Calculations on trigonal C2 Nb1 Si1 (space group No. 156) with PBEsol yield a lattice constant a of 3.205 angstrom, a unit cell dimension c of 21.74 angstrom, a mass density of 4.979 g/cm^3 and an average nearest-neighbor distance ⟨d_NN⟩ of 1.964 angstrom.

Calculations on monoclinic Co1 Ni3 Si4 (space group No. 6) with PBEsol yield a lattice constant a of 5.159 angstrom, a b lattice parameter of 3.221 angstrom, a unit cell dimension c of 5.640 angstrom, a mass density of 6.155 g/cm^3, an average nearest-neighbor distance ⟨d_NN⟩ of 2.257 angstrom and a β (conventional cell) of 90.15 °.

Calculations on CdTi2SnO6 (space group R3) with PBEsol yield a lattice constant a of 5.263 angstrom, a unit cell dimension c of 15.39 angstrom, a mass density of 5.707 g/cm^3 and an average nearest-neighbor distance ⟨d_NN⟩ of 1.963 angstrom.

With PBE+D3(BJ), we obtain for trigonal S1 Sb2 Se2 (space group No. 156) (3 GPa) a lattice constant a of 3.900 angstrom, a unit cell dimension c of 9.273 angstrom, a mass density of 5.893 g/cm^3 and an average nearest-neighbor distance ⟨d_NN⟩ of 2.750 angstrom.

Measurements on unstrained O3 Si1 Zn1 (amorphous) find a density of 3.86 g/cm³ (glass). With PBE, we obtain for rhombohedral O3 Si1 Zn1 (space group No. 155) (uniaxial strain ε = +2.4% along [0001]) a lattice constant a of 4.949 angstrom, a unit cell dimension c of 13.20 angstrom, a mass density of 5.032 g/cm^3, an average nearest-neighbor distance ⟨d_NN⟩ of 1.861 angstrom, a shortest Si nearest-neighbour distance of 1.809 angstrom and a first-shell Si bond distance (max.) of 1.875 angstrom.

In experiments on O3 Sc2 (cubic, Ia-3), the density is 3.86 g/cm³ (293 K). Calculations on orthorhombic O3 Sc2 (space group No. 33) with r²SCAN yield a lattice constant a of 5.404 angstrom, a b lattice parameter of 9.172 angstrom, a unit cell dimension c of 9.941 angstrom, a mass density of 3.718 g/cm^3, an average nearest-neighbor distance ⟨d_NN⟩ of 2.011 angstrom and a shortest Sc nearest-neighbor distance of 1.960 angstrom.

Calculations on cubic O7 W1 Zn4 (space group No. 216) (biaxially strained by -2% in the (111) plane) with LDA yield a lattice constant a of 8.352 angstrom, a mass density of 6.362 g/cm^3, an average nearest-neighbor distance ⟨d_NN⟩ of 1.881 angstrom, a shortest O nearest-neighbour distance of 1.853 angstrom, a first-shell O bond distance (max.) of 1.918 angstrom and a relative change in the (111) interplanar spacing of 2.168 %.

As measured, unstrained In1 N1 (P63mc) has a = 3.533, c = 5.693 Å (300 K). As measured, unstrained In1 N1 (hexagonal, P63mc) has a density of 6.88 g/cm³ (298 K). Calculations on In1 N1 (biaxially strained by +1% in the (0001) plane) with PBEsol yield a lattice constant a of 3.566 angstrom, a unit cell dimension c of 5.657 angstrom, a mass density of 6.866 g/cm^3, an average nearest-neighbor distance ⟨d_NN⟩ of 2.163 angstrom, a shortest N nearest-neighbour distance of 2.163 angstrom and a first-shell N bond distance (max.) of 2.166 angstrom.

Calculations on monoclinic C2 V1 Zr1 (space group No. 12) (uniaxial strain ε = +0.8% along [100]) with r²SCAN yield a lattice constant a of 10.50 angstrom, a b lattice parameter of 3.145 angstrom, a unit cell dimension c of 5.423 angstrom, a mass density of 6.251 g/cm^3, an average nearest-neighbor distance ⟨d_NN⟩ of 2.180 angstrom and a shortest C nearest-neighbour distance of 2.154 angstrom.

With PBE, we obtain for orthorhombic ordered Zr0.75Ti0.25N (space group No. 47) a lattice constant a of 3.198 angstrom, a b lattice parameter of 4.529 angstrom, a unit cell dimension c of 6.394 angstrom, a mass density of 6.770 g/cm^3, an average nearest-neighbor distance ⟨d_NN⟩ of 2.236 angstrom and a shortest Zr nearest-neighbour distance of 2.238 angstrom.

With PBE, we obtain for LuBiAl2O6 (space group P4/mmm) (at 10 GPa) a lattice constant a of 5.208 angstrom, a unit cell dimension c of 3.672 angstrom, a mass density of 8.902 g/cm^3, an average nearest-neighbor distance ⟨d_NN⟩ of 1.988 angstrom, a shortest O nearest-neighbour distance of 1.836 angstrom and a first-shell O bond distance (max.) of 1.842 angstrom.

Calculations on trigonal Co6 Ge3 Si3 Ti1 (space group No. 156) (biaxially strained by -1% in the (0001) plane) with PBE yield a lattice constant a of 4.902 angstrom, a unit cell dimension c of 7.617 angstrom, a mass density of 7.369 g/cm^3, an average nearest-neighbor distance ⟨d_NN⟩ of 2.395 angstrom, a shortest Si nearest-neighbour distance of 2.353 angstrom and a first-shell Si bond distance (max.) of 2.530 angstrom.

As measured, WTe2 (Pmn21) has a = 3.496, b = 6.282, c = 14.073 Å (orthorhombic Td, earlier experimental lattice parameter, on the paper's own axes) and a density of 9.4 g/cm³. Calculations on WTe2 (space group Pmn21) with PBE+D3(BJ) yield a lattice constant a of 3.488 angstrom, a b lattice parameter of 6.267 angstrom, a unit cell dimension c of 13.57 angstrom, a mass density of 9.831 g/cm^3 and an average nearest-neighbor distance ⟨d_NN⟩ of 2.746 angstrom.

Calculations on orthorhombic Au1 N3 Si2 (space group No. 36) with r²SCAN yield a lattice constant a of 9.546 angstrom, a b lattice parameter of 5.579 angstrom, a unit cell dimension c of 5.007 angstrom, a mass density of 7.352 g/cm^3, an average nearest-neighbor distance ⟨d_NN⟩ of 1.812 angstrom and a shortest Si nearest-neighbour distance of 1.745 angstrom.

With rev-vdW-DF2, we obtain for monoclinic Pb4 S2 Se1 Te1 (space group No. 6) (biaxially strained by +1.5% in the (100) plane) a lattice constant a of 4.327 angstrom, a b lattice parameter of 4.422 angstrom, a unit cell dimension c of 12.58 angstrom, a mass density of 7.585 g/cm^3, an average nearest-neighbor distance ⟨d_NN⟩ of 2.927 angstrom and a shortest S nearest-neighbour distance of 2.833 angstrom.

Calculations on PbBi (space group P4/mmm) with PBE (remark: doubtful: the k-mesh, or the interpolation on it, may be too coarse) yield a lattice constant a of 3.534 angstrom, a unit cell dimension c of 5.173 angstrom, an average nearest-neighbor distance ⟨d_NN⟩ of 3.534 angstrom, a shortest Pb nearest-neighbour distance of 3.534 angstrom and a first-shell Pb bond distance (max.) of 3.597 angstrom.

Calculations on In3Mn2CoO9 (space group Cmc21) with PBE+U yield a lattice constant a of 10.31 angstrom, a b lattice parameter of 5.950 angstrom and a unit cell dimension c of 11.63 angstrom.

Calculations on tetragonal Fe1 Mn2 Ni1 (space group No. 99) with PBEsol (remark: doubtful) yield a lattice constant a of 2.449 angstrom, a unit cell dimension c of 7.004 angstrom, a mass density of 8.871 g/cm^3, an average nearest-neighbor distance ⟨d_NN⟩ of 2.441 angstrom, a shortest Fe nearest-neighbour distance of 2.444 angstrom and a first-shell Fe bond distance (max.) of 2.485 angstrom.

In experiments on Rh1 Si1 (P21/c), a = 4.588, b = 4.568, c = 5.535 Å (on the paper's own axes). In experiments on unstrained Rh1 Si1 (B20, P213), the density is 8.3 g/cm³. With PBE, we obtain for monoclinic Rh1 Si1 (space group No. 14) (biaxially strained by -0.75% in the (001) plane) a lattice constant a of 4.573 angstrom, a b lattice parameter of 4.562 angstrom, a unit cell dimension c of 5.642 angstrom, a mass density of 8.133 g/cm^3, an average nearest-neighbor distance ⟨d_NN⟩ of 2.416 angstrom and a shortest Rh nearest-neighbour distance of 2.416 angstrom.

With PBEsol, we obtain for rhombohedral Co2 Fe2 Ni1 (space group No. 160) a lattice constant a of 2.466 angstrom, a unit cell dimension c of 30.54 angstrom, a mass density of 8.928 g/cm^3 and an average nearest-neighbor distance ⟨d_NN⟩ of 2.447 angstrom.

Calculations on monoclinic Cr1 Mo2 N6 W3 (space group No. 12) (biaxially strained by +2.4% in the (001) plane) with PBE yield a lattice constant a of 12.61 angstrom, a b lattice parameter of 2.932 angstrom, a unit cell dimension c of 7.428 angstrom, a mass density of 11.82 g/cm^3, an average nearest-neighbor distance ⟨d_NN⟩ of 2.154 angstrom and a shortest N nearest-neighbour distance of 2.119 angstrom.

With PBEsol, we obtain for cubic Bi1 F6 Hg1 Rb2 (space group No. 225) a lattice constant a of 9.485 angstrom, a mass density of 5.406 g/cm^3 and an average nearest-neighbor distance ⟨d_NN⟩ of 2.488 angstrom.

Calculations on rhombohedral Au1 Cl6 Li5 (space group No. 146) (uniaxial strain ε = -1.2% along [0001]) with PBE yield a lattice constant a of 6.871 angstrom, a unit cell dimension c of 19.22 angstrom, a mass density of 2.818 g/cm^3, an average nearest-neighbor distance ⟨d_NN⟩ of 2.397 angstrom, a shortest Cl nearest-neighbour distance of 2.372 angstrom and a first-shell Cl bond distance (max.) of 2.606 angstrom.

With PBE, we obtain for cubic As1 Te1 (space group No. 225) (uniaxial strain ε = +1.6% along [111]) a lattice constant a of 5.929 angstrom, a mass density of 6.456 g/cm^3, an average nearest-neighbor distance ⟨d_NN⟩ of 2.964 angstrom, a shortest As nearest-neighbour distance of 2.964 angstrom, a first-shell As bond distance (max.) of 2.964 angstrom and an average transverse strain of -0.658 %.

With PBE, we obtain for CdHgSeTe (space group R3m) (at 3 GPa) a lattice constant a of 4.452 angstrom, a unit cell dimension c of 21.75 angstrom, a mass density of 6.932 g/cm^3, an average nearest-neighbor distance ⟨d_NN⟩ of 2.690 angstrom, a shortest Se nearest-neighbour distance of 2.654 angstrom and a first-shell Se bond distance (max.) of 2.673 angstrom.

Calculations on tetragonal Cu1 Pt1 Sc2 V2 (space group No. 123) with PBEsol yield a lattice constant a of 3.058 angstrom, a unit cell dimension c of 10.25 angstrom, a mass density of 7.800 g/cm^3 and an average nearest-neighbor distance ⟨d_NN⟩ of 2.715 angstrom.

With PBEsol, we obtain for orthorhombic Pd1 S1 Se1 (space group No. 29) a lattice constant a of 5.618 angstrom, a unit cell dimension c of 5.710 angstrom, a mass density of 6.079 g/cm^3, an average nearest-neighbor distance ⟨d_NN⟩ of 2.277 angstrom, a shortest Pd nearest-neighbour distance of 2.326 angstrom and a first-shell Pd bond distance (max.) of 2.447 angstrom.

With LDA, we obtain for monoclinic Ag2 Au1 Cu3 Sn2 (space group No. 6) (biaxially strained by +0.5% in the (001) plane) a lattice constant a of 4.976 angstrom, a b lattice parameter of 4.480 angstrom, a unit cell dimension c of 5.634 angstrom, a mass density of 11.12 g/cm^3, an average nearest-neighbor distance ⟨d_NN⟩ of 2.720 angstrom and a shortest Cu nearest-neighbour distance of 2.672 angstrom.

Calculations on orthorhombic Ge2 Nb1 Si2 Ti3 (space group No. 47) (uniaxial strain ε = -2% along [001]) with r²SCAN yield a lattice constant a of 3.669 angstrom, a b lattice parameter of 4.618 angstrom, a unit cell dimension c of 7.331 angstrom, a mass density of 5.856 g/cm^3, an average nearest-neighbor distance ⟨d_NN⟩ of 2.586 angstrom and a shortest Ti nearest-neighbour distance of 2.568 angstrom.

Calculations on tetragonal Ag2 K2 Se1 Te1 (space group No. 99) (biaxially strained by -1% in the (001) plane) with PBEsol yield a lattice constant a of 4.529 angstrom, a unit cell dimension c of 7.827 angstrom, a mass density of 5.178 g/cm^3, an average nearest-neighbor distance ⟨d_NN⟩ of 2.986 angstrom, a shortest Se nearest-neighbour distance of 2.794 angstrom and a first-shell Se bond distance (max.) of 2.794 angstrom.

Calculations on orthorhombic Cr1 Cu1 O6 Sr4 (space group No. 63) with PBE+U yield a lattice constant a of 12.77 angstrom, a b lattice parameter of 5.371 angstrom and a unit cell dimension c of 10.88 angstrom.

Calculations on a sheet of TaRe2S5Se (+2.4% uniaxial strain in its plane, at right angles to a shortest lattice vector) with PBE yield a lattice constant a of 3.194 angstrom, a b lattice parameter of 17.40 angstrom, an average nearest-neighbor distance ⟨d_NN⟩ of 2.420 angstrom, a separation of the outermost nuclei along the surface normal of 3.237 angstrom, a shortest Se nearest-neighbour distance of 2.538 angstrom and a first-shell Se bond distance (max.) of 2.578 angstrom.